Calculated properties

| crystal | space group | case | measured | theory | remark | calculated minimum vertical band gap [eV] |
|---|---|---|---|---|---|---|
| orthorhombic Ba2SiO4 | Pnma | - | - | HSE06@PBE | - | 6.649 |
| zinc-blende CdS | F-43m | - | band gap 2.4 eV (zincblende, 300 K, direct) | GGA-PBEsol | - | 1.005 |
| InAlAsSb | Pmm2 | - | - | GGA-PBE | doubtful: the gap is so narrow that the bands may be crossed or inverted | 0.038 |
| CdSnO3 | R32 | +0.75% uniaxial strain along [1-100] | unstrained CdSnO3 (Pnma): band gap 3.0 eV (powder) | HSE06@PBE | - | 2.114 |